{"formula": "trigonal Co3 Cu2", "sg": "P3m1", "case": "biaxially strained by +1% in the (0001) plane", "xc": "MEAM (force field)", "mean atomic volume [Å³ per atom]": 11.6}
{"formula": "tetragonal O6 Pb1 Sn1 Ti2", "sg": "P4mm", "case": "biaxially strained by +1.5% in the (110) plane", "xc": "DFT-PBEsol", "theoretical band-gap energy [eV]": 0.87}
{"formula": "trigonal Al1 Ga2 N3", "sg": "P3m1", "case": "uniaxial strain ε = -2.4% along [11-20]", "xc": "DFT (LDA)", "theoretical lowest direct bandgap [eV]": 2.554, "experimental value": "Al1 Ga2 N3 (alloy, P63mc): band gap = 4.09 eV (film, photoluminescence peak)"}
{"formula": "trigonal C4 Ge1 Si4 Sn1", "sg": "P3m1", "case": "biaxially strained by +0.8% in the (11-20) plane", "xc": "GFN1-xTB (tight binding)", "electronic DOS in a window of about ±0.2 eV centered on the Fermi energy [states/eV per atom]": 0.104, "strain energy [meV per atom]": 1.893, "avg. in-plane stress (+ = tension) [GPa]": 2.691}
{"formula": "trigonal Mo1 S3 Se1 W1", "sg": "P3m1", "xc": "DFT (LDA)", "E_form [eV per atom]": -0.97}
{"formula": "tetragonal As1 Ga6 P5", "sg": "P-4m2", "xc": "HSE06@PBE", "theoretical lowest direct bandgap [eV]": 2.164}
{"formula": "orthorhombic Ge2 Hf1 O8 Zr1", "sg": "Pmmm", "case": "biaxially strained by +2% in the (001) plane", "xc": "DFT-PBE", "mean atomic volume [Å³ per atom]": 11.9}
{"formula": "hexagonal Cr1 N3 Sr3", "sg": "P6_3/m", "case": "uniaxial strain ε = +3% along [1-100]", "xc": "PET-OMat-S (machine-learned potential)", "mean atomic volume [Å³ per atom]": 20.7}
{"formula": "rhombohedral In3 Pt2 Zn1", "sg": "R3m", "xc": "PET-OMat-S (machine-learned potential)", "mean atomic volume [Å³ per atom]": 21.6}
{"formula": "pyrite-type HAlO2", "case": "under uniaxial strain of +2.4% in the [001] direction, other dimensions fixed", "xc": "DFT-r2SCAN", "electron effective mass m* [m_e]": 0.37}
{"formula": "tetragonal Al2 Co1 Pt1", "sg": "P4/mmm", "xc": "optB86b-vdW", "electronic DOS in a window of about ±0.2 eV centered on the Fermi energy [states/eV per atom]": 0.360, "average Fermi velocity [10⁵ m/s]": 5.743, "spin polarization P close to the Fermi level [%]": 11.16, "maximum site-projected spin moment [μB]": 0.762}
{"formula": "GaAlAsSb", "sg": "P3m1", "xc": "PET-OMAD-S (machine-learned potential)", "polycrystalline shear modulus in the Voigt-Reuss-Hill approximation [GPa]": 29.99, "Hill Young's modulus EH [GPa]": 76.23, "C11 [GPa]": 97.52, "C12 [GPa]": 38.37, "C13 [GPa]": 27.88, "C33 [GPa]": 116.1}
{"formula": "rhombohedral C1 Nb1 S1 Sc1", "sg": "R3m", "case": "uniaxial strain ε = -1.6% along [0001]", "xc": "DFT-r2SCAN", "mean atomic volume [Å³ per atom]": 14.3}
{"formula": "PX-phase PbTiO3", "xc": "MACE-MPA-0 (machine-learned potential)", "mean atomic volume [Å³ per atom]": 15.4, "experimental value": "volume = 14.65 Å³/atom (293 K, diffraction)"}
{"formula": "C15 LaNi2", "case": "+1.5% biaxial (111) strain at constant perpendicular cell length", "xc": "DFT-PBE", "remark": "without LO-TO splitting", "top zone-centre optical mode [1/cm]": 191}
{"formula": "hexagonal O6 Ti1 Y3", "sg": "P-62m", "xc": "HSEsol", "net spin moment [μB per atom]": 0.09}
{"formula": "HfTi2VS8", "sg": "P2/m", "xc": "DFT (LDA)", "net spin moment [μB per atom]": 0.05}
{"formula": "monoclinic Se4 Ti3", "sg": "C2/m", "case": "[001]–[010] shear strain: +3%", "xc": "DFT-r2SCAN", "⟨dNN⟩ [Å]": 2.582, "shortest Ti–neighbor distance in the first coordination shell [Å]": 2.540, "longest Ti bond length in the first coordination shell [Å]": 2.734}
{"formula": "chalcopyrite CuInSe2", "case": "biaxially strained by +3% in the (001) plane", "xc": "DFT-PBEsol", "out-of-plane strain normal to (001) [%]": -4.050}
{"formula": "TaNb3N4", "sg": "Pmm2", "case": "+4.5% biaxial strain in the (001) plane", "xc": "PET-OMat-S (machine-learned potential)", "strain energy [meV per atom]": 91.06, "avg. in-plane stress (+ = tension) [GPa]": 26.99}
{"formula": "marcasite-type FeSe2", "xc": "DFT-PBE", "polycrystalline shear modulus in the Voigt-Reuss-Hill approximation [GPa]": 92.51, "Hill Young's modulus EH [GPa]": 220.9}
{"formula": "orthorhombic K2 Te3", "sg": "Pnma", "case": "[010]–[001] shear strain: +1.2%", "xc": "DFT-PBEsol", "harmonic mean of the directional hole effective masses [m_e]": 1.259, "strain energy [meV per atom]": 0.113, "τ_shear [GPa]": 0.084}
{"formula": "triclinic Ge1 S3 Se1 Si1", "sg": "P1", "xc": "PET-MAD-S 1.6 (machine-learned potential)", "softest optical mode frequency at q = 0 (negative if unstable) [1/cm]": 82.23}
{"formula": "Sr2HfTiO6", "sg": "Amm2", "xc": "DFT (LDA)", "E_form [eV per atom]": -3.67}